PBE+D3(BJ) run on PdTa2S2Se4 [C2/m], (010) in-plane biaxial strain of -1% finished: V/N = 20.2 A^3/atom
DFT (PBEsol) run on Nb2AsP [Pc], +1.5% biaxial strain in the (001) plane finished: V/N = 16.6 A^3/atom
Stillinger-Weber (force field) run on ordered Hg0.5Zn0.5Se [P3m1], P = 4.5 GPa finished: V/N = 23.6 A^3/atom
HSE06@PBE run on Si2GeO6 [C222], (001) in-plane biaxial strain of -1% finished: calculated smallest valence-to-conduction band gap at the same k-point = 6.744 eV
PBE+U run on NaFeF4 (sodium tetrafluoroferrate) [P21/c] finished: maximum spin magnetic moment on a single atom = 4.410 μ_B
DFT (PBE) run on cubic SbRb3 finished: orientationally averaged effective hole mass (harmonic average) = 0.885 m_e
PBEsol+U run on CoF2 (cobalt(II) fluoride) [P42/mnm] finished: maximum spin magnetic moment on a single atom = 2.817 μ_B [measured: ordered moment = 2.57 μB (rutile, powder, for Co, neutron diffraction)]
DFT (PBEsol) run on CuSe2 [Pnnm], -1.6% biaxial strain in the (001) plane finished: density of states within about 0.2 eV of the Fermi energy = 0.487 states/eV per atom, energy difference ΔE with respect to the unstrained lattice = 3.896 meV per atom, mean in-plane stress σ∥ (positive = tensile) = -2.160 GPa
MACE-MPA-0 (machine-learned potential) run on ordered Hf0.75Zr0.25N [Pm-3m] finished: vL (polycrystal) = 6.072 km/s, transverse acoustic velocity vT in polycrystalline form = 3.235 km/s, elastic-constant Debye temperature TD = 472.7 K
MACE-MPA-0 (machine-learned potential) run on rock-salt InP [Fm-3m] finished: V/N = 21.1 A^3/atom [measured: InP (F-43m): volume = 25.03 Å³/atom (diffraction)]
DFT (PBE) run on ordered Ge2.5Si0.5N4 [R-3m] finished: calculated E_gap = 2.18 eV
DFT-LDA run on MnRu2Al [I4/mmm], (001) in-plane biaxial strain of -1% finished: magnetic moment per atom = 0.00 Bohr magnetons per atom
r2SCAN meta-GGA run on NaTaN2 [R-3m], (0001) in-plane biaxial strain of +3% finished: V/N = 12.5 A^3/atom
DFT-LDA run on BP (boron phosphide) [P63/mmc] finished: V/N = 15.5 A^3/atom [measured: BP (F-43m): volume = 11.77 Å³/atom (diffraction)]
r2SCAN meta-GGA run on AlN [F-43m], -2% uniaxial strain along [001] finished: V/N = 10.4 A^3/atom [measured: unstrained AlN (P63mc): volume = 10.43 Å³/atom (diffraction)]
DFT (PBEsol) run on HfZrSn2Se8, sheet, -1.2% uniaxial strain along a shortest lattice vector (remark: doubtful) finished: energy difference ΔE with respect to the unstrained lattice = 1.323 meV per atom
DFT (PBE) run on CoPt [Pm-3m], P = 6 GPa finished: density of states within about 0.2 eV of the Fermi energy = 1.615 states/eV per atom, mean carrier speed at the Fermi energy = 2.431 10⁵ m/s, degree of spin polarisation around EF = -79.92 %, maximum spin magnetic moment on a single atom = 1.894 μ_B [measured: CoPt (CuAuI type, P4/mmm) at ambient pressure: ordered moment = 1.6 μB (for Co, ordered)]
MACE-MPA-0 (machine-learned potential) run on TiCoZn2 [Fm-3m] finished: V/N = 13.4 A^3/atom
r2SCAN meta-GGA run on ordered Sc0.5In0.5N [Pmn21] finished: unit-cell parameter a = 3.502 angstrom, lattice constant b = 6.940 angstrom, lattice parameter c = 4.933 angstrom, mass density = 5.202 g/cm3, mean nearest-neighbour distance = 2.113 angstrom, shortest N nearest-neighbour distance = 2.094 angstrom
B3LYP run on ordered Sn0.25Si0.75O2 [Cmmm] finished: calculated E_gap = 5.70 eV
DFT-LDA run on rocksalt silver fluoride finished: V/N = 13.7 A^3/atom [measured: volume = 14.89 Å³/atom (diffraction)]
r2SCAN+D3(BJ) run on ordered Hf0.5Zr0.5Cl4 [P2], (001) in-plane biaxial strain of -0.75% finished: calculated E_gap = 3.99 eV
GFN1-xTB (tight binding) run on B3PAs2 [Imm2], (100) in-plane biaxial strain of +1.6% finished: lowest zone-centre optic mode frequency (negative when imaginary) = 171.7 cm-1
DFT (PBEsol) run on ordered Mg0.75Zn0.25O [Cmmm] finished: formation energy = -2.40 eV atom⁻¹